Simulation summary

Measurements on MnFe2O4 (spinel, Fd-3m) find an ordered moment of 4.6 μB (for Mn, 4.2 K, tetrahedral A site, neutron diffraction) and a saturation magnetisation of 0.515 T (290 K). According to r²SCAN+U, MnFe2O4 (Ima2) has a largest atomic moment of 4.12 μB, a magnetisation of 0.00 T and a lead of parallel spins over the best other order of -234.8 meV per magnetic atom.
At the r2SCAN meta-GGA level, FeCo3Al2 (P-3m1) shows a density of 7.02 g/cm³, an energy above competing phases of 25 meV/atom, a cohesive energy of 4.75 eV/atom and a states at Fermi level of 0.34 per eV per atom.
At the HSE06 hybrid DFT level, double perovskite Sr2AlSbO6 shows a bulk modulus in HSE06 of 177 GPa, a shear modulus in HSE06 of 116 GPa and a Young's modulus in HSE06 of 285 GPa.
According to HSE06 hybrid DFT, AuP (I4_1/acd) has a calculated band gap of 0.37 eV.
According to DFT (PBEsol), Ba9Sr40Zn26 (P2/m) has a formation energy of -0.10 eV/atom.
According to r2SCAN meta-GGA, LiMgAlAs2 (P-4m2) has a density of 3.33 g/cm³, an energy above competing phases of 127 meV/atom and a cohesive energy of 3.18 eV/atom.
According to r2SCAN meta-GGA, Cs3AuF6 (C2/m) has a calculated least direct gap of 2.84 eV.
Measurements on BaF2 (Fm-3m) find a band gap of 10.6 eV (probably a direct gap, at 298 K, by two-photon absorption). At the DD-r²SCANH with spin-orbit coupling level, orthorhombic BaF2 (Pnma) shows a calculated band gap of 11.91 eV.
Experiment gives CoV2O6 (P-1) a volume of 11.04 Å³/atom (diffraction). According to r²SCAN+U, CoV2O6 (C2) has a volume of 16.5 Å³/atom.
According to r²SCAN+rVV10, LiAl(OH)4 (Pm) has a formation energy of -1.80 eV/atom.
At the r²SCANh level, Sr2(SeO3)(SeO4) (P2_1/m) shows a calculated least direct gap of 5.60 eV, a density of 4.52 g/cm³ and an energy above competing phases of 40 meV/atom.
In the lab, BeO (P63mc) shows a density of 3.025 g/cm³ (given as specific gravity). In the lab, BeO (hexagonal, P63mc) shows a cohesive energy of 6.07 eV per atom (atomization enthalpy at 298 K, thermochemical cycle). According to r2SCAN meta-GGA, BeO (F-43m) has a density of 3.04 g/cm³ and a cohesive energy of 6.29 eV/atom.
According to r²SCAN+rVV10, B7O9F3 (P1) has a magnetic moment of 0.00 μB/atom.
At the r²SCAN+rVV10 level, LiCuFe2Se4 (I-4) shows a formation energy of -0.55 eV/atom.
According to r²SCAN+rVV10, Sc2CCl2 (R-3m) has a density of 3.19 g/cm³, an energy above competing phases of -59 meV/atom and a cohesive energy of 5.63 eV/atom.
According to r²SCAN+rVV10, NaLi2ScBr6 (C2) has a formation energy of -1.83 eV/atom.
At the r2SCAN meta-GGA level, BaY2BeO5 (I4/mcm) shows a density of 6.02 g/cm³, an energy above competing phases of 39 meV/atom and a cohesive energy of 6.55 eV/atom.
According to PBEsol+DMFT at 600 K, TbCrO4 (Cmc2_1) (double counting: following, kelvin: 600) (remark: 4f levels left out) has a magnetic ions' share of the states at the poorer edge of the gap by DMFT, taken as 0 if there is no gap or a wide band sets it of 0.0 %.
At the r²SCANh level, PbGeF8 (C2/m) shows a magnetic moment of 0.00 μB/atom.
At the optB86b-vdW level, ZrSiBr (P4/nmm) shows a magnetic moment of 0.00 μB/atom.
At the DFT (PBE) level, Na4WO5 (I4) shows a formation energy of -1.96 eV/atom.
According to r²SCAN+U+rVV10, AgFeOBr2 (Pca21) has a largest atomic moment of 3.69 μB, a magnetisation of 0.00 T, a size of the spin polarisation at Fermi level of 0.0 % and a lead of parallel spins over the best other order of -170 meV per magnetic atom.
When KInS2 (C2/c) is measured, the volume is 27.91 Å³/atom (diffraction). At the HSEsol level, KInS2 (I4/mcm) shows a volume of 24.7 Å³/atom.
At the r2SCAN meta-GGA level, CeFe2Si2 (I4/mmm) shows a volume of 16.1 Å³/atom.